Calculated properties

Cu₃Zn₂Al₅ (#8) (+1.2% uniaxial strain along [001]) was studied in LDA, where its volume equals 14.1 Å³ per atom. An isolated sheet of WS₂ (+1% uniaxial strain along a shortest lattice vector) was studied in Stillinger-Weber (force field) (remark: without LO-TO splitting), where its highest zone-center phonon equals 486 cm⁻¹. BN (P63/mmc) (+1% biaxial strain in the (0001) plane, other dimensions held) was studied in HSE06@PBE, where its computed band gap equals 4.79 eV. As measured, unstrained BN (hexagonal, P63/mmc) has a band gap of 6.0 eV (direct). ordered Ba₀.₅Sr₀.₅HfO₃ (#123) (+1% uniaxial strain along [110]) was studied in PBE (remark: doubtful: the cells may differ in a second way, such as a distortion that only some of them made, so their differences needn't come from the stated change), where its computed smallest direct gap equals 3.943 eV. BaSrTi2O6 (P4/mmm) (-1% uniaxial strain along [001]) was studied in PBE, where its volume equals 12.5 Å³ per atom. Within PBE, ordered Hf₀.₅Zr₀.₂₅Ti₀.₂₅N (#10) (-1% biaxial strain in the (001) plane) is found to have a longest distance from N to its first shell of neighbours of 2.266 Å and a strain normal to the (001) plane of 0.822 %. An isolated sheet of HfSSe (+2.4% biaxial strain in its plane) was studied in PBEsol (remark: doubtful), where its electron affinity equals 4.97 eV. Within HSE06@PBE, Y₂Si₂O₇ (#11) (+2% uniaxial strain along [100]) is found to have a computed band gap of 7.04 eV. tetragonal BaTiO₃ (on the lattice of PbTiO3) was studied in GLLB-SC (remark: doubtful), where its hole mass (harmonic mean over directions) equals 1.282 m_e. Mn3Co2Ni7 (P2/m) (+1.6% biaxial strain in the (001) plane) was studied in PBEsol, where its magnetic moment equals 1.16 μB per atom. Li₄MnCo₃O₈ (#166) was studied in LDA (remark: doubtful), where its density of states within about 0.4 eV of the Fermi level equals 0.313 states/eV per atom and its spin polarisation near the Fermi level equals -55.17 %. Within r²SCAN, C1b MnPtSn (at 12 GPa) (remark: without LO-TO splitting) is found to have a highest zone-center phonon of 211 cm⁻¹. Within PBEsol+D3(BJ), Au₂AgIn₂ (#156) (at 6 GPa) is found to have a density of states within about 0.2 eV of the Fermi level of 0.347 states/eV per atom. Within LDA, ordered Tm₂Cd₀.₅Hg₀.₅S₄ (#216) is found to have a computed band gap of 0.00 eV. Within HSE06, ordered W₀.₅Mo₀.₅S₂ (#187) (at 1 GPa) is found to have a computed smallest direct gap of 2.045 eV. Measurements on W0.5Mo0.5S2 (alloy, 2H, P63/mmc) at ambient pressure find a smallest direct gap of 1.94 eV (80 K, reflectance spectroscopy). LiGa3 (Pm-3m) was studied in PBEsol, where its density equals 5.545 g/cm³, its mean distance to the nearest neighbour equals 2.839 Å, its lattice constant a equals 4.015 Å and its mean distance from the Li site to its 12 nearest neighbours equals 2.839 Å. RuCoSi₄ (#166) (at 7.5 GPa) was studied in PBEsol, where its change in volume equals -3.627 %. perovskite RbMnF₃ (#221) (-1.5% biaxial strain in the (001) plane) was studied in PBE+U, where its magnetic moment equals 0.00 μB per atom. Within PBE, an isolated sheet of Mg₃SnO₄ (remark: doubtful) is found to have an ionization energy of 5.13 eV. CuSe (#225) was studied in LDA, where its formation energy equals -0.08 eV per atom. When CuSe (P63/mmc) is measured, the formation enthalpy is -39.6 kJ/mol (at 298 K, by calorimetry). Within PBEsol, GaFeO₃ (#155) (+2.4% biaxial strain in the (11-20) plane) (remark: not the ground state) is found to have a largest spin moment on one atom of 3.984 μB. Measurements on unstrained GaFeO3 (Pna21) find an ordered moment of 4.5 μB (for Fe, Fe2 site). NbWS3Se (C2/m) (+1.5% biaxial strain in the (100) plane, other dimensions held) was studied in PBE+D3(BJ), where its energy relative to the unstrained cell equals 5.593 meV/atom and its mean in-plane stress, positive in tension equals 3.417 GPa. Within r²SCAN, ordered Zr₀.₅Ti₀.₅N (#187) (started as P-6m2) is found to have a volume of 10.8 Å³ per atom. Within PET-OMAD-S (machine-learned potential), Y₂GaSn₂As (#38) is found to have a formation energy of -0.69 eV per atom.